Computed values

* α-Ag₃VO₄: HSE06 calculated band-gap energy 2.0 eV
* TiVO₄ (P4̄2₁m, no. 113): r²SCAN calculated band-gap energy 0.0 eV
* Ba2SnO4 (I4/mmm), (001) surface, 20.2 Å film: HSE06@PBE calculated band-gap energy 3.8 eV
* ZnO, slab cut parallel to the (110) plane, approximately 10 Å thick: HSE06@PBE calculated band-gap energy 2.7 eV
* Ni₄AgCuSn₂ (P4/mmm, no. 123): PBEsol calculated band-gap energy 0.0 eV
* GeSb₂Se₄ (R3m, no. 160), two-dimensional structure, 1L: HSE06 calculated band-gap energy 0.3 eV
* GeSi₃C₃Sn (P3m1, no. 156): PBEsol+D3 calculated band-gap energy 0.0 eV
* 9R-ZnS (R3m): RPBE+U calculated band-gap energy 2.7 eV; vs experiment: ZnS (zincblende, F-43m): band gap = 3.8 eV (direct)
* C14 Be₂V, (101̄0)-oriented surface, film thickness 7.5 Å: PBE calculated band-gap energy 0.0 eV
* C49 HfSi₂ (Cmcm, no. 63), (001)-oriented surface, film thickness 9.1 Å: rev-vdW-DF2 calculated band-gap energy 0.0 eV; vs experiment: bulk HfSi2 (Cmcm): band gap = 0 eV (metallic, no gap)
* InGa₃O₆ (R3, no. 146): HSE06@PBE calculated band-gap energy 3.4 eV; vs experiment: In0.5Ga1.5O3 (alloy, monoclinic beta-Ga2O3 type (dominant), C2/m): band gap = 4.55 eV (film)
* InTaO₄, slab cut parallel to the (001) plane, ~8 Å thick, outermost O replaced by Se: HSE06@PBE calculated band-gap energy 1.2 eV